Formula  Space group  Case  Theory  Computed band gap Eg [eV]  measured
Ge  -  (001) slab, slab thickness 12.8 Å, H-passivated  GGA-PBE  0.65  -
tetragonal ThGe2  I41/amd  (110) slab, thickness t = 5.7 Å  GGA-PBEsol  0.00  -
zinc-blende MgSe  -  (110) slab, thickness t = 8.4 Å  HSE06@PBE  3.74  bulk MgSe (zincblende, F-43m): band gap 4.0 eV
tetragonal Sr2ZrSnO6  I4/m  (100) slab, thickness t = 11.6 Å  GGA-PBE  2.73  -
orthorhombic ZnGeN2  Pna21  (010) surface, 16.2 Å film  GGA-PBE  1.54  bulk ZnGeN2 (Pna21): band gap 3.2 eV
trigonal Sn2PbSeTe2  P3m1  (11-20) slab, thickness t = 4.4 Å  HSE06@PBE  1.41  -
zinc-blende SiGe  F-43m  (110) surface, 3.9 Å film, hydrogen-capped  PBE0@PBE  3.54  Si0.5Ge0.5 (alloy, amorphous): optical gap 1.45 eV (film, hydrogenated a-Si,Ge:H, about 50 at.% Ge, glow discharge, Tauc plot)
chalcopyrite AgInSe2  I-42d  (110) slab, thickness t = 8.8 Å  LAK  1.48  bulk AgInSe2 (chalcopyrite, I-42d): band gap 1.23 eV (200 K, optical absorption)
alpha-cristobalite GeO2  -  (100) slab, thickness t = 7.5 Å  PBE0@PBE  5.37  bulk GeO2 (amorphous): optical gap 5.63 eV
ScInN2  R-3m  (11-20) surface, 6.6 Å film  HSEsol  1.25  -
Hf2ZrS6  C2/m  sheet, 1 layer  HSE06@PBE  2.09  -
Co  -  (001) slab, ca. 14 Å thick, outermost cobalt exchanged for iron  GGA-PBE  0.00  -
rhombohedral Na2ReI6  R-3  nanosheet, layer count 2  PBE0@PBE  3.00  -
monoclinic KNaH2S2  Pm  -  PBE0+D3(BJ)  4.82  -
Zr2AlC MAX phase  P63/mmc  -  r²SCAN  0.00  -
tetragonal Li4SO  P4/mmm  -  MS2  3.10  -
GeSnO4  Cmmm  -  rev-vdW-DF2  1.03  -
Ge2SSe  Pmc21  -  PBE0@PBE  1.99  Ge2SSe (alloy, Pnma): band gap 1.38 eV (polarised absorption and photoreflectance)
2H-SnS2  P-3m1  sheet, 1 layer  HSE06@PBE  2.37  SnS2 (P-3m1): band gap 2.27 eV (monolayer)
orthorhombic Al2AsP  Pmc21  -  mBJ  2.35  -
monoclinic GaAlO3  C2/m  (100) surface, 17.7 Å film  HSE06@PBE  5.04  GaAlO3 (alloy, R-3c): band gap 6.45 eV (film, XPS energy-loss onset)
orthorhombic BaS2  Cmcm  (001) slab, thickness t = 12.0 Å  RPBE  0.97  BaS2 (C2/c): band gap 2.72 eV (nanostructure, diffuse reflectance)
RbNaH2  P4/mmm  -  HSE06@PBE  2.99  -
Tl4H3F  -  nanosheet  GGA-PBE  1.11  -